Calculated properties

DFT (PBEsol) predicts that Li9NSe3 (space group Pm-3m) has an average volume per atom of 14.0 Å^3/atom.
PET-OMat-S (machine-learned potential) gives WRu2Zn (space group Fm-3m) (at 7.5 GPa) an average volume per atom of 14.0 Å^3/atom.
HISS gives CGe13 (space group I-4m2) (-1% equibiaxial strain in (001)) (remark: doubtful) a calculated band gap of 0.34 eV.
DFT (r2SCAN) gives C4InScZr2 (space group Cmmm) a density of electronic states g(E) within roughly 0.2 eV on either side of the Fermi level of 0.529 states/eV per atom.
hybrid DFT (HSE06) predicts that Ca3Zn2Ga (space group P4/mmm) has a wavenumber of the lowest-lying optical phonon at the Brillouin zone centre (negative if imaginary) of 80.29 cm-1.
HISS gives AlLaMgY (space group F-43m) a B0 of 52 GPa.
AM05 predicts that CsCl-type RuSi (space group Pm-3m) (+1.12% shear strain between [110] and [001]) has a calculated band gap of 0.00 eV. In experiments on unstrained RuSi (P213), the band gap is 0.26 eV (electrical transport).
hybrid DFT (HSE06) gives CuV3 (space group Cmmm) (under 20 GPa pressure) a density of electronic states g(E) within roughly 0.2 eV on either side of the Fermi level of 0.588 states/eV per atom and an average Fermi velocity of 4.691 10⁵ m/s.
MACE-MPA-0 (machine-learned potential) gives strontium zirconium trioxide (SrZrO3) (space group R-3) an average volume per atom of 15.5 Å^3/atom. In the lab, SrZrO3 (Pnma) shows a volume of 13.79 Å³/atom (diffraction).
LAK predicts that D022 titanium trialuminide has a density of electronic states g(E) within roughly 0.2 eV on either side of the Fermi level of 0.396 states/eV per atom and an average Fermi velocity of 5.168 10⁵ m/s.
r2SCAN+SOC predicts that CHf2N2Ta2 (space group Imm2) has a ΔEf of -1.16 eV atom⁻¹.
DFT (r2SCAN) predicts that HfN2Zr (space group P4/mmm) has a ΔEf of -1.91 eV atom⁻¹.
DFT (r2SCAN) predicts that Cu3Mg2Ni (space group P-3m1) has a wavenumber of the lowest-lying optical phonon at the Brillouin zone centre (negative if imaginary) of 52.02 cm-1.
hybrid DFT (HSE06) predicts that Cu2RuTa (space group I4/mmm) has a calculated band gap of 0.00 eV.
DFT (LDA) gives CsMgBiBr6 (space group P312) a reciprocal of the direction-averaged inverse hole effective mass of 2.504 m_0.
DFT (r2SCAN) predicts that CuMo2Pt (space group Pmm2) has a ΔEf of -0.07 eV atom⁻¹.